crystal	symmetry	case	functional	remark	result	expt.
Ge2Sb2Se5	P-3m1, No. 164	2D sheet, 1 layer	HSE06@PBE	-	calculated band gap 0.89 eV	-
tetragonal zirconium oxide sulfide(100)	-	3.6 Å film	r2SCAN+D3(BJ)	-	surface energy 0.65 J/m2	-
TiHfN2Cl2	P2_1/m, No. 11	2D sheet, 2 layers	rev-vdW-DF2	-	cleavage energy 0.24 J/m2	-
WMo2TaCN3	P3m1, No. 156	-	revPBE+SOC	doubtful: it includes the strain energy of another functional's geometry	formation energy -0.29 eV/atom	-
Ti3Ni3Cd2Si	Amm2	-	DFT (PBEsol)	-	density of states within about 0.4 eV of the Fermi level 0.770 states/eV per atom	-
GaIn2Al2P5	Pm, No. 6	Al_{P} (q = 0) (site 6 of 10), 40-atom cell	DFT (PBE)	doubtful	net spin moment of the cell 0.392 μB; largest spin moment on one atom 0.042 μB	-
TiSn2Se6	C2/m	-	PBE+D3(BJ)	-	volume 23.9 Å³/atom	-
GeSi2	C2/c, No. 15	-	AM05	doubtful: it includes the strain energy of another functional's geometry	formation energy 0.02 eV/atom	-
ordered CoGe0.4Si0.6	C2/m, No. 12	-	PET-OMat-S (machine-learned potential)	-	shear modulus (Hill average) 24.38 GPa; Young's modulus (Hill average) 69.55 GPa	-
CdCa3O4(110)	P4/mmm, No. 123	9.5 Å film	DFT (PBEsol)	-	electron affinity 2.28 eV	-
GeHfO4(10-10)	P6_3mc, No. 186	5.2 Å film	SCAN	-	ionization potential 5.92 eV	-
orthorhombic calcium dibromide(001)	-	10.8 Å film	optB86b-vdW	-	calculated smallest direct gap 4.197 eV	-
rock-salt lanthanum monosulphide(001)	-	8.7 Å film	DFT (PBEsol)	-	mean distance to the nearest neighbour 2.825 Å; distance between the film's outermost nuclei 6.048 Å; shortest distance between two atoms 2.739 Å	-
theta-CuAl2	-	Cd_{Al}, 1 in 16	DFT-LDA	-	density of states within about 0.4 eV of the Fermi level 0.362 states/eV per atom	-
TaHfC2	R-3m, No. 166	H_{i} (q = 0), 28-atom cell, from the pure elements	DFT (PBEsol)	-	formation energy 1.44 eV	-
24R-carborundum	R3m, No. 160	In_{Si} (site 7 of 8), 12.5% In	RPBE	doubtful	net spin moment of the cell 0.217 μB; largest spin moment on one atom 0.190 μB	-
Ta2PdS3TeSe2	-	2D sheet	AM05	doubtful: it includes the strain energy of another functional's geometry	formation energy -0.69 eV/atom	-
ordered InSe0.25S0.75	Pm-3m, No. 221	-	SCAN	doubtful: it includes the strain energy of another functional's geometry	energy of mixing from InSe and InS in the Fm-3m structure 7.706 meV/atom	-
copper(110)	-	6.3 Å film	WC	doubtful	density of states within about 0.2 eV of the Fermi level 0.350 states/eV per atom	-
SnHfO4	P2/c, No. 13	-	PBEsol+U	-	calculated band gap 2.95 eV	-
BiIn2Ni6Sb	P2, No. 3	V_{In} (q = 0) (site 2 of 2), 30-atom cell	DFT-LDA	-	density of states within about 0.4 eV of the Fermi level 0.709 states/eV per atom	-
RhCo4	Immm	(010) surface, 3.5 Å film	DFT (PBEsol)	-	magnetic moment 1.66 μB/atom	-
Si3CGe2	Cm	As substituting for C (site 2 of 2), 1 in 6	rev-vdW-DF2	-	density of states within about 0.4 eV of the Fermi level 0.099 states/eV per atom	-
Pb	Fm-3m	-	MACE-MPA-0 (machine-learned potential)	-	volume 31.3 Å³/atom	volume = 30.32 Å³/atom (diffraction)
L12 Pt3Pd(111)	-	11.4 Å film	DFT (PBE)	-	work function 5.56 eV	-
TiZrSr2O6	I4/m, No. 87	V_{Sr} (q = 0), 40-atom cell, from the pure elements	r2SCAN+D3(BJ)-ATM	doubtful: it includes the strain energy of another functional's geometry	formation energy 9.82 eV	-
PtSeTe	P-3m1	(10-10) surface, 10.2 Å film	DFT (PBEsol)	-	work function 5.01 eV	-
Al3Cu2(10-10)	P-3m1, No. 164	7.2 Å film	DFT (PBEsol)	doubtful: it includes the strain energy of another functional's geometry	surface energy 1.63 J/m2	-
BiSbSe2Te	R3m, No. 160	2D sheet, 2 layers	RPBE+D3	-	ionization potential 5.40 eV	-
C14 Laves phase Fe2Nb(10-10)	P6_3/mmc, No. 194	8.1 Å film	DFT-LDA	doubtful: it includes the strain energy of another functional's geometry	surface energy 3.63 J/m2	-
Na3Cl2Br	P-6m2	-	DFT (PBE)	-	bulk modulus 22 GPa	-
Nb2TaCN2	P-6m2, No. 187	Mo_{Nb}, 1 in 8	DFT (PBEsol)	-	lattice constant a 2.952 Å; lattice constant c 8.555 Å; mean distance from the doped site to its 6 nearest neighbours 2.213 Å; change in volume per atom -0.775 %	-